We ran PBE on LiBaB3S6 in Cc and found that its lattice parameter a is 15.21 Å, its unit cell dimension b is 8.904 Å, its unit cell dimension c is 8.490 Å, its crystallographic density D_x is 2.402 g cm⁻³, its mean nearest-neighbor separation is 1.990 Å and its cell angle beta (conventional cell) is 117.4 degrees. Measurements on it find a = 15.116, b = 8.824, c = 8.179 Å (diffraction, on the paper's own axes). We ran PBEsol on β-germanium nitride in P63/m and found that its lattice parameter a is 8.094 Å, its unit cell dimension c is 3.098 Å, its crystallographic density D_x is 5.176 g cm⁻³, its mean nearest-neighbor separation is 1.846 Å, its minimum first-shell coordination distance d_min of N is 1.843 Å and its d_max from N to its first coordination shell is 1.859 Å. In the lab, it shows a = 8.038, c = 3.074 Å (β). In the lab, Ge3N4 (phase not stated) shows a density of 5.25 g/cm³ (300 K). We ran PBE on ScInN2 (scandium indium nitride) in R-3m (-2% biaxial strain in the (0001) plane) and found that its lattice parameter a is 3.220 Å, its unit cell dimension c is 15.93 Å, its crystallographic density D_x is 6.539 g cm⁻³, its mean nearest-neighbor separation is 2.265 Å, its minimum first-shell coordination distance d_min of In is 2.325 Å and its d_max from In to its first coordination shell is 2.325 Å. When TiNbO4 (titanium niobium oxide) in I-4m2 (-0.8% biaxial strain in the (001) plane) is calculated with PBE, the lattice parameter a is 3.894 Å, the unit cell dimension c is 9.923 Å, the crystallographic density D_x is 4.520 g cm⁻³, the mean nearest-neighbor separation is 1.996 Å, the minimum first-shell coordination distance d_min of Nb is 1.994 Å and the d_max from Nb to its first coordination shell is 2.034 Å. When PbGeCSi in Pm (+0.5% biaxial strain in the (001) plane) is calculated with PBEsol, the lattice parameter a is 6.761 Å, the unit cell dimension b is 3.186 Å, the unit cell dimension c is 8.153 Å, the crystallographic density D_x is 6.197 g cm⁻³, the mean nearest-neighbor separation is 2.089 Å and the minimum first-shell coordination distance d_min of Ge is 2.369 Å. When rock-salt NbC in Fm-3m is calculated with PBE, the lattice parameter a is 4.483 Å, the crystallographic density D_x is 7.736 g cm⁻³ and the mean nearest-neighbor separation is 2.241 Å. In the lab, it shows a = 4.44 Å (NaCl type) and a density of 7.6 g/cm³ (given as specific gravity). When Cu4S3Se in P3m1 (at 3 GPa) is calculated with PBEsol, the lattice parameter a is 3.558 Å, the unit cell dimension c is 12.38 Å, the crystallographic density D_x is 5.252 g cm⁻³, the mean nearest-neighbor separation is 2.207 Å and the average distance from the Cu site to its 4 nearest neighbors is 2.232 Å. When CsCu2Br3 (cesium copper bromide) in Cmcm (at 2 GPa) is calculated with PBEsol, the lattice parameter a is 9.382 Å, the unit cell dimension b is 11.67 Å, the unit cell dimension c is 5.516 Å, the crystallographic density D_x is 5.497 g cm⁻³, the mean nearest-neighbor separation is 2.598 Å and the minimum first-shell coordination distance d_min of Cu is 2.413 Å. In experiments on CsCu2Br3 (Cmcm), a = 9.871, b = 12.348, c = 5.813 Å (diffraction, on the paper's own axes). We ran PBEsol on GaAl3N4 (gallium aluminum nitride) in P3m1 (-1.6% uniaxial strain along [0001]) and found that its lattice parameter a is 3.141 Å, its unit cell dimension c is 9.920 Å, its crystallographic density D_x is 4.051 g cm⁻³, its mean nearest-neighbor separation is 1.894 Å, its minimum first-shell coordination distance d_min of Ga is 1.921 Å and its d_max from Ga to its first coordination shell is 1.953 Å. When Fe5Co2Pt2Ni in P4/mmm (+2% uniaxial strain along [110]) is calculated with PBEsol, the lattice parameter a is 2.684 Å, the unit cell dimension c is 16.67 Å, the crystallographic density D_x is 11.70 g cm⁻³, the mean nearest-neighbor separation is 2.467 Å, the minimum first-shell coordination distance d_min of Ni is 2.471 Å and the d_max from Ni to its first coordination shell is 2.684 Å. When ZnCdTe2 in P3m1 (-0.75% uniaxial strain along [11-20]) is calculated with PBE, the lattice parameter a is 4.512 Å, the unit cell dimension c is 29.89 Å, the crystallographic density D_x is 5.487 g cm⁻³, the mean nearest-neighbor separation is 2.747 Å, the minimum first-shell coordination distance d_min of Zn is 2.679 Å and the d_max from Zn to its first coordination shell is 2.739 Å. When hafnium titanate (HfTiO4) in Pmc21 (+1.5% biaxial strain in the (100) plane) is calculated with r2SCAN, the lattice parameter a is 3.831 Å, the unit cell dimension b is 9.471 Å, the unit cell dimension c is 6.226 Å, the crystallographic density D_x is 4.268 g cm⁻³, the mean nearest-neighbor separation is 1.904 Å and the minimum first-shell coordination distance d_min of Hf is 1.930 Å. In the lab, unstrained HfTiO4 (Pbcn) shows a density of 7.21 g/cm³. When BaSr2P2O8 in R-3m (+1.5% biaxial strain in the (0001) plane) is calculated with PBE, the lattice parameter a is 5.602 Å, the unit cell dimension c is 20.32 Å, the crystallographic density D_x is 4.533 g cm⁻³, the mean nearest-neighbor separation is 1.799 Å, the minimum first-shell coordination distance d_min of P is 1.554 Å and the d_max from P to its first coordination shell is 1.566 Å. When TiMoSi2 (titanium molybdenum silicide) in Pmc21 (+0.75% biaxial strain in the (100) plane) is calculated with PBE, the lattice parameter a is 3.870 Å, the unit cell dimension b is 4.915 Å, the unit cell dimension c is 6.151 Å, the crystallographic density D_x is 5.676 g cm⁻³, the mean nearest-neighbor separation is 2.502 Å and the minimum first-shell coordination distance d_min of Ti is 2.544 Å. When SrZrCo4As4 in C2/m (spins ferromagnetic) is calculated with PBEsol, the lattice parameter a is 10.66 Å, the unit cell dimension b is 3.922 Å, the unit cell dimension c is 7.872 Å, the crystallographic density D_x is 7.737 g cm⁻³, the mean nearest-neighbor separation is 2.418 Å and the cell angle beta (conventional cell) is 111.4 degrees. When Ti4Si3Ge in P2/m (at 10 GPa) is calculated with PBEsol, the lattice parameter a is 4.076 Å, the unit cell dimension b is 3.564 Å, the unit cell dimension c is 7.471 Å, the crystallographic density D_x is 5.330 g cm⁻³, the mean nearest-neighbor separation is 2.571 Å and the minimum first-shell coordination distance d_min of Si is 2.552 Å. We ran LDA on CoBi2GeO6 in R3 and found that its lattice parameter a is 5.493 Å, its unit cell dimension c is 13.24 Å, its crystallographic density D_x is 9.294 g cm⁻³, its mean nearest-neighbor separation is 1.999 Å, its minimum first-shell coordination distance d_min of Ge is 1.875 Å and its d_max from Ge to its first coordination shell is 1.945 Å. We ran r2SCAN on HgZn2S3 in P3m1 (+1% biaxial strain in the (0001) plane) and found that its lattice parameter a is 3.948 Å, its unit cell dimension c is 19.46 Å, its crystallographic density D_x is 5.407 g cm⁻³, its mean nearest-neighbor separation is 2.383 Å, its minimum first-shell coordination distance d_min of S is 2.321 Å and its d_max from S to its first coordination shell is 2.533 Å. When Sn4S3SeTe4 in P3m1 is calculated with PBE+D3(BJ), the lattice parameter a is 3.899 Å, the unit cell dimension c is 24.25 Å, the crystallographic density D_x is 6.036 g cm⁻³, the mean nearest-neighbor separation is 2.770 Å, the minimum first-shell coordination distance d_min of Te is 2.929 Å and the d_max from Te to its first coordination shell is 2.939 Å. When Mg3ZnO4 in Pm-3m (at 15 GPa) is calculated with PBEsol, the lattice parameter a is 4.122 Å, the crystallographic density D_x is 4.795 g cm⁻³, the mean nearest-neighbor separation is 2.061 Å, the minimum first-shell coordination distance d_min of O is 2.061 Å, the d_max from O to its first coordination shell is 2.061 Å and the dilatation ΔV/V is -7.321 %. We ran PBE on Cd3S2Se in P3m1 and found that its lattice parameter a is 4.249 Å, its unit cell dimension c is 20.79 Å, its crystallographic density D_x is 4.909 g cm⁻³, its mean nearest-neighbor separation is 2.587 Å, its minimum first-shell coordination distance d_min of Cd is 2.563 Å and its d_max from Cd to its first coordination shell is 2.682 Å. We ran r2SCAN on ScZn2Se3F in P-6m2 (at 8 GPa) and found that its lattice parameter a is 3.681 Å, its unit cell dimension c is 9.749 Å, its crystallographic density D_x is 6.266 g cm⁻³, its mean nearest-neighbor separation is 2.447 Å, its minimum first-shell coordination distance d_min of Se is 2.569 Å and its d_max from Se to its first coordination shell is 2.872 Å. When L12 MnPt3 in Pm-3m is calculated with PBE, the lattice parameter a is 3.928 Å, the crystallographic density D_x is 17.54 g cm⁻³, the mean nearest-neighbor separation is 2.777 Å, the minimum first-shell coordination distance d_min of Mn is 2.777 Å and the d_max from Mn to its first coordination shell is 2.777 Å. As measured, it has a = 3.9 Å (diffraction). We ran PBE+U on Ag4Cr3AlO8 (silver chromium aluminum oxide) in C2/m and found that its lattice parameter a is 12.80 Å, its unit cell dimension b is 5.914 Å, its unit cell dimension c is 5.233 Å and its cell angle beta (conventional cell) is 110.0 degrees. We ran PBE+D3(BJ) on NiO2 in R-3m (+1.2% biaxial strain in the (0001) plane) and found that its lattice parameter a is 2.848 Å, its unit cell dimension c is 14.22 Å, its crystallographic density D_x is 4.521 g cm⁻³, its mean nearest-neighbor separation is 1.890 Å, its minimum first-shell coordination distance d_min of O is 1.890 Å and its d_max from O to its first coordination shell is 1.890 Å. We ran PBEsol on GaAlO3 (gallium aluminum oxide) in R-3 (at 3 GPa) and found that its lattice parameter a is 4.867 Å, its unit cell dimension c is 13.20 Å, its crystallographic density D_x is 5.325 g cm⁻³, its mean nearest-neighbor separation is 1.875 Å, its minimum first-shell coordination distance d_min of O is 1.867 Å and its d_max from O to its first coordination shell is 2.093 Å. When HZO (HfZrO4) in Pc (-3% biaxial strain in the (001) plane) is calculated with PBE, the lattice parameter a is 5.011 Å, the unit cell dimension b is 5.061 Å, the unit cell dimension c is 5.489 Å, the crystallographic density D_x is 8.048 g cm⁻³, the mean nearest-neighbor separation is 2.044 Å and the minimum first-shell coordination distance d_min of Zr is 2.008 Å. When HfMoN2 (hafnium molybdenum nitride) in P-6m2 (-1% biaxial strain in the (0001) plane) is calculated with PBEsol, the lattice parameter a is 2.946 Å, the unit cell dimension c is 5.565 Å, the crystallographic density D_x is 12.01 g cm⁻³, the mean nearest-neighbor separation is 2.171 Å, the minimum first-shell coordination distance d_min of Mo is 2.144 Å and the d_max from Mo to its first coordination shell is 2.144 Å. When Pb4SnSeTe4 in P4mm is calculated with rev-vdW-DF2, the lattice parameter a is 3.910 Å, the unit cell dimension c is 20.17 Å, the crystallographic density D_x is 8.277 g cm⁻³ and the mean nearest-neighbor separation is 3.211 Å. When the Co-Pd-Ni compound Co3Pd2Ni3 in Pm (-1% biaxial strain in the (001) plane) is calculated with PBE, the lattice parameter a is 4.441 Å, the unit cell dimension b is 2.576 Å, the unit cell dimension c is 8.417 Å, the crystallographic density D_x is 9.757 g cm⁻³, the mean nearest-neighbor separation is 2.502 Å and the minimum first-shell coordination distance d_min of Ni is 2.448 Å. When Tl2LiScF6 (thallium lithium scandium fluoride) in Fm-3m (at 6 GPa) is calculated with PBE, the lattice parameter a is 8.190 Å, the crystallographic density D_x is 6.948 g cm⁻³, the mean nearest-neighbor separation is 2.207 Å and the average distance from the Tl site to its 12 nearest neighbors is 2.896 Å. When fluorite-type CoSi2 in Fm-3m is calculated with PBE, the lattice parameter a is 5.358 Å, the crystallographic density D_x is 4.971 g cm⁻³, the mean nearest-neighbor separation is 2.320 Å, the minimum first-shell coordination distance d_min of Co is 2.320 Å and the d_max from Co to its first coordination shell is 2.320 Å. As measured, it has a = 5.367 Å (CaF2 type (C1), X-ray diffraction) and a density of 4.94 g/cm³ (cubic, theoretical density).